{"formula": "TaBe2", "sg": "P6/mmm", "xc": "DFT-r2SCAN", "calculated band gap Eg [eV]": 0.00}
{"formula": "BSF", "sg": "P21/m", "xc": "HSE06+D3", "lowest zone-centre optic mode frequency (negative when imaginary) [cm^-1]": 68.80}
{"formula": "β-Ni4Mo", "case": "+1.5% isotropic strain within the (001) plane", "xc": "DFT-r2SCAN", "average volume per atom [Å³ per atom]": 11.4, "experiment": "unstrained Ni4Mo (I4/m): volume = 11.66 Å³/atom (diffraction)"}
{"formula": "Al3BNP3", "sg": "Cm", "xc": "DFT-PBEsol", "remark": "without LO-TO splitting", "top zone-centre optical mode [cm^-1]": 724}